DFT results

With r²SCAN+D3(BJ), we obtain for P$_{2}$S$_{2}$Se (space group R-3m) a mass density of 3.612 g/cc, an average nearest-neighbor distance ⟨d$_{NN}$⟩ of 2.439 Å, an a-axis length of 3.491 Å, a lattice constant c of 26.79 Å and a mean bond length between the P site and its 3 nearest neighbours of 2.389 Å.

With PBEsol, we obtain for Ir$_{2}$NiSn (space group P4/mmm) a mass density of 16.11 g/cc, an average nearest-neighbor distance ⟨d$_{NN}$⟩ of 2.717 Å, an a-axis length of 3.927 Å, a lattice constant c of 3.756 Å and a mean bond length between the Ir site and its 12 nearest neighbours of 2.737 Å.

With PBEsol, we obtain for Tl$_{2}$Cu$_{3}$Se$_{4}$ (space group Fmmm) a mass density of 7.817 g/cc, an average nearest-neighbor distance ⟨d$_{NN}$⟩ of 2.565 Å, an a-axis length of 6.020 Å, a b-axis length of 10.86 Å, a lattice constant c of 11.89 Å and a mean bond length between the Cu site and its 4 nearest neighbours of 2.417 Å.

Calculations on BAl$_{3}$N$_{3}$Sb (space group P3m1) with r²SCAN+rVV10 yield a mass density of 3.945 g/cc, an average nearest-neighbor distance ⟨d$_{NN}$⟩ of 1.869 Å, an a-axis length of 3.099 Å, a lattice constant c of 12.94 Å and a mean first-shell distance ⟨R⟩ for the B site of 1.440 Å.

With rVV10, we obtain for C$_{4}$Se$_{6}$ (space group P2$_{1}$/c) a mass density of 3.879 g/cc, an average nearest-neighbor distance ⟨d$_{NN}$⟩ of 1.768 Å, an a-axis length of 6.385 Å, a b-axis length of 6.691 Å, a lattice constant c of 10.81 Å and an interaxial angle β in the conventional cell of 104.8 °.

With r2SCAN, we obtain for AgAlGeS$_{4}$ (space group C2) a mass density of 3.521 g/cc, an average nearest-neighbor distance ⟨d$_{NN}$⟩ of 2.257 Å, an a-axis length of 8.010 Å, a b-axis length of 9.933 Å, a lattice constant c of 12.59 Å and an interaxial angle β in the conventional cell of 108.5 °.

Calculations on MnFe$_{3}$P$_{4}$ (space group Pmm2) with PBEsol yield a mass density of 6.562 g/cc, an average nearest-neighbor distance ⟨d$_{NN}$⟩ of 2.291 Å, an a-axis length of 2.738 Å, a b-axis length of 3.840 Å, a lattice constant c of 8.338 Å and a mean bond length between the P site and its 2 nearest neighbours of 2.294 Å.

Calculations on Hf$_{4}$Ga$_{2}$S (space group C2/m) with r2SCAN yield a mass density of 11.32 g/cc, an average nearest-neighbor distance ⟨d$_{NN}$⟩ of 2.486 Å, a b-axis length of 3.733 Å, an interaxial angle β in the conventional cell of 123.7 ° and a mean first-shell distance ⟨R⟩ for the Hf site of 2.489 Å.

Calculations on PrPtPdGa (space group P6$_{3}$mc) with PBEsol yield a mass density of 11.22 g/cc, an average nearest-neighbor distance ⟨d$_{NN}$⟩ of 2.706 Å, an a-axis length of 4.368 Å, a lattice constant c of 9.178 Å and a mean bond length between the Ga site and its 6 nearest neighbours of 2.623 Å.

Calculations on SrAu$_{2}$ZnSn (space group C2) with r2SCAN yield a mass density of 9.487 g/cc, an average nearest-neighbor distance ⟨d$_{NN}$⟩ of 2.800 Å, an a-axis length of 6.345 Å, a b-axis length of 18.90 Å, a lattice constant c of 6.631 Å and an interaxial angle β in the conventional cell of 118.4 °.

Calculations on Ta$_{3}$NbRu$_{3}$Co (space group Amm2) with r2SCAN yield a mass density of 13.44 g/cc, an average nearest-neighbor distance ⟨d$_{NN}$⟩ of 2.610 Å, an a-axis length of 3.074 Å, a b-axis length of 8.777 Å, a lattice constant c of 9.137 Å and a mean first-shell distance ⟨R⟩ for the Ta site of 2.843 Å.

In the lab, Ba2GdSbO6 (Fm-3m) shows a density of 7.054 g/cm³. Calculations on Ba2GdSbO6 (space group P4/mmm) (P4/mmm order with 67% unlike pairs) with PBEsol yield a mass density of 7.059 g/cc and an average nearest-neighbor distance ⟨d$_{NN}$⟩ of 2.221 Å.

Calculations on LiNCO (space group R3m) with HSE06 yield a mass density of 1.840 g/cc, an average nearest-neighbor distance ⟨d$_{NN}$⟩ of 1.431 Å, an a-axis length of 3.278 Å, a lattice constant c of 14.25 Å and a mean bond length between the Li site and its 6 nearest neighbours of 2.234 Å.

With r2SCAN, we obtain for CaIn$_{2}$As (space group P4/mmm) a mass density of 5.786 g/cc, an average nearest-neighbor distance ⟨d$_{NN}$⟩ of 3.072 Å, an a-axis length of 4.344 Å, a lattice constant c of 5.240 Å and a mean bond length between the As site and its 12 nearest neighbours of 3.293 Å.

As measured, Co0.4Ni0.6 (alloy, Fm-3m) has a density of 9 g/cm³ (film, electrodeposited). With PBEsol, we obtain for Ni3Co2 (space group Cmmm) a mass density of 9.235 g/cc, an average nearest-neighbor distance ⟨d$_{NN}$⟩ of 2.317 Å, an a-axis length of 3.782 Å, a b-axis length of 11.62 Å, a lattice constant c of 2.405 Å and a mean first-shell distance ⟨R⟩ for the Ni site of 2.502 Å.

Calculations on KPb$_{3}$ (space group R-3m) with r2SCAN yield a mass density of 8.115 g/cc, an average nearest-neighbor distance ⟨d$_{NN}$⟩ of 3.355 Å, an a-axis length of 7.428 Å, a lattice constant c of 25.46 Å and a mean bond length between the K site and its 12 nearest neighbours of 3.707 Å.

With PBEsol, we obtain for HfCrIr$_{6}$ (space group P4/mmm) a mass density of 20.12 g/cc, an average nearest-neighbor distance ⟨d$_{NN}$⟩ of 2.670 Å, an a-axis length of 3.845 Å, a lattice constant c of 7.723 Å and a mean bond length between the Ir site and its 12 nearest neighbours of 2.723 Å.

Measurements on Li2AgIn (F-43m) find a = 6.572 Å (diffraction). With PBEsol, we obtain for Li$_{2}$AgIn (space group F-43m) a mass density of 5.768 g/cc, an average nearest-neighbor distance ⟨d$_{NN}$⟩ of 2.807 Å, an a-axis length of 6.483 Å and a mean bond length between the Ag site and its 8 nearest neighbours of 2.807 Å.

Calculations on MnBr2Cl (space group Ama2) with r²SCAN+rVV10 yield a mass density of 3.986 g/cc, an average nearest-neighbor distance ⟨d$_{NN}$⟩ of 2.462 Å, an a-axis length of 6.097 Å, a b-axis length of 6.323 Å, a lattice constant c of 10.81 Å and a mean bond length between the Mn site and its 6 nearest neighbours of 2.487 Å.

With r2SCAN, we obtain for Al$_{2}$NbW$_{5}$ (space group Cmmm) a mass density of 13.95 g/cc, an average nearest-neighbor distance ⟨d$_{NN}$⟩ of 2.716 Å, an a-axis length of 6.615 Å, a b-axis length of 13.01 Å, a lattice constant c of 5.898 Å and a mean bond length between the Al site and its 8 nearest neighbours of 2.730 Å.

With r2SCAN, we obtain for NbVIr$_{10}$ (space group C2/m) a mass density of 19.97 g/cc, an average nearest-neighbor distance ⟨d$_{NN}$⟩ of 2.676 Å, an a-axis length of 7.712 Å, a b-axis length of 7.732 Å, a lattice constant c of 6.076 Å and an interaxial angle β in the conventional cell of 108.5 °.

Calculations on Ru$_{3}$PtNi$_{2}$ (space group Pmma) with PBEsol yield a mass density of 13.38 g/cc, an average nearest-neighbor distance ⟨d$_{NN}$⟩ of 2.575 Å, an a-axis length of 3.704 Å, a b-axis length of 3.748 Å, a lattice constant c of 11.01 Å and a mean bond length between the Ru site and its 12 nearest neighbours of 2.622 Å.

Calculations on ClF$_{5}$ (space group Cmc2$_{1}$) with HSE06+D3 yield a mass density of 2.502 g/cc, an average nearest-neighbor distance ⟨d$_{NN}$⟩ of 1.637 Å and a mean bond length between the Cl site and its 5 nearest neighbours of 1.648 Å.

With r2SCAN, we obtain for PbCa$_{2}$CuSi$_{2}$O$_{8}$ (space group P-3m1) a mass density of 5.227 g/cc, an average nearest-neighbor distance ⟨d$_{NN}$⟩ of 1.808 Å, an a-axis length of 5.401 Å, a lattice constant c of 6.727 Å and a mean bond length between the Pb site and its 6 nearest neighbours of 2.674 Å.

Calculations on Cd$_{2}$Hg$_{2}$SeTe$_{3}$ (space group Amm2) with r2SCAN yield a mass density of 6.670 g/cc, an average nearest-neighbor distance ⟨d$_{NN}$⟩ of 2.757 Å, an a-axis length of 4.586 Å, a b-axis length of 9.170 Å, a lattice constant c of 12.88 Å and a mean bond length between the Hg site and its 4 nearest neighbours of 2.810 Å.

Calculations on BaMoAsO$_{6}$ (space group P-31c) with r2SCAN yield a mass density of 5.130 g/cc, an average nearest-neighbor distance ⟨d$_{NN}$⟩ of 1.961 Å, an a-axis length of 5.165 Å and a lattice constant c of 11.32 Å.

With r2SCAN, we obtain for Pd4Ag2ZnCd (space group P4/mmm) a mass density of 10.78 g/cc, an average nearest-neighbor distance ⟨d$_{NN}$⟩ of 2.722 Å, an a-axis length of 4.259 Å, a lattice constant c of 6.960 Å and a mean bond length between the Cd site and its 12 nearest neighbours of 2.799 Å.

With r2SCAN, we obtain for AgCd$_{2}$GaO$_{4}$ (space group C2) a mass density of 6.435 g/cc and an average nearest-neighbor distance ⟨d$_{NN}$⟩ of 2.006 Å.

With PBEsol, we obtain for Eu3Zn6Al3SiGe2 (space group C2) a mass density of 6.641 g/cc, an average nearest-neighbor distance ⟨d$_{NN}$⟩ of 2.592 Å, an a-axis length of 5.808 Å, a b-axis length of 10.88 Å, a lattice constant c of 9.165 Å and an interaxial angle β in the conventional cell of 107.8 °.

Measurements on unstrained Mn3Si (cubic, Fm-3m) find a density of 6.6 g/cm³ (theoretical density). With PBEsol, we obtain for Mn$_{3}$Si (space group Fm-3m) (-0.5% equibiaxial strain in (001)) (remark: doubtful) a mass density of 7.464 g/cc, an average nearest-neighbor distance ⟨d$_{NN}$⟩ of 2.407 Å, a shortest Si–X distance (X in the first shell) of 2.407 Å, a longest Si bond length in the first coordination shell of 2.407 Å and a strain component in the direction normal to (001) of 0.572 %.

Calculations on Zr$_{4}$SiCdC$_{2}$ (space group P-6m2) with r2SCAN yield a mass density of 6.347 g/cc, an average nearest-neighbor distance ⟨d$_{NN}$⟩ of 2.482 Å, an a-axis length of 3.333 Å, a lattice constant c of 14.40 Å and a mean bond length between the Si site and its 6 nearest neighbours of 2.854 Å.

Calculations on Zn$_{3}$S$_{2}$Te (space group P6$_{3}$mc) with HSE06 yield a mass density of 4.703 g/cc, an average nearest-neighbor distance ⟨d$_{NN}$⟩ of 2.396 Å, an a-axis length of 4.005 Å, a lattice constant c of 19.72 Å and a mean bond length between the Zn site and its 4 nearest neighbours of 2.462 Å.